At the DFT (PBEsol) level, tetragonal HgGaAlTe4 (I-4) shows a hole effective mass (harmonic mean over directions) of 0.204 m_e. According to DFT-LDA, orthorhombic Cs2Nb2I3Br3 (Amm2) (remark: doubtful) has a hole effective mass (harmonic mean over directions) of 1.183 m_e. When LiGaSiO4 (R3) at ambient pressure is measured, the volume is 11.64 Å³/atom (diffraction). According to r2SCAN meta-GGA, orthorhombic LiGaSiO4 (I212121) (at a pressure of 3 GPa) has an average volume per atom of 10.3 Å^3/atom. According to HSE06@PBE, trigonal ordered Cd0.5Zn0.5S (P3m1) has a calculated minimum direct energy gap of 2.379 eV. In experiments on ScN (Fm-3m), the Debye temperature is 721 K. According to DFT (PBE), B1 ScN has a Voigt-Reuss-Hill Poisson ratio ν_VRH of 0.191, a polycrystalline P-wave velocity of 9.796 km s⁻¹, a polycrystalline transverse sound velocity of 6.057 km s⁻¹ and a Debye temperature from elastic constants of 880.3 K. At the DFT (PBEsol) level, rhombohedral Ta4Mo2RuCo (R-3m) (-1% (0001) biaxial strain) shows an out-of-plane strain normal to (0001) of 0.981 %. According to Stillinger-Weber (force field), rhombohedral HgZnSTe (R3m) (at a pressure of 4 GPa) has a lowest Γ-point phonon frequency excluding acoustic modes (imaginary reported as negative) of 60.15 cm^-1. At the DFT (PBE) level, tetragonal Lu2MnGa8 (P4/mmm) shows a highest spin moment of any atom of 2.290 μ_B. When InSn (phase not stated) is measured, the band gap is 0 eV (a metal, no gap). According to WC, hexagonal InSn (P63/mmc) has a calculated band gap E_g of 0.00 eV. According to PBE+D3(BJ), orthorhombic ordered Ga0.5Al0.5P (Pmc21) (ε_[001] = -1.2%, uniaxial) has a conduction-band effective mass of 0.31 m_e. According to GFN1-xTB (tight binding), trigonal In2GaN3 (P-3m1) (+2.25% (10-10) biaxial strain) (remark: without LO-TO splitting) has a highest phonon wavenumber at q = 0 (without LO–TO splitting) of 335 cm^-1. According to DFT-LDA, trigonal ordered Sn0.5Ge0.5Se2 (P-3m1) (remark: doubtful: it relaxed to a cell whose proportions differ from the given one's by over 8%) has a bulk elastic modulus of 50 GPa. At the PBEsol+U level, rhombohedral CdGeTi2O6 (R3) (remark: doubtful) shows a conduction-band effective mass of 1.42 m_e. At the AM05 level, CdHgZn2S4 (Cm) (remark: without LO-TO splitting) shows a highest phonon wavenumber at q = 0 (without LO–TO splitting) of 325 cm^-1. At the DFT-LDA level, monoclinic LiNbO3 (C2/m) ((010) plane strained biaxially by -2.25%, remaining dimensions unchanged) shows a hole effective mass (harmonic mean over directions) of 1.422 m_e. At the SevenNet-0 (machine-learned potential) level, cubic K2AgCrF6 (Fm-3m) shows an average volume per atom of 16.6 Å^3/atom.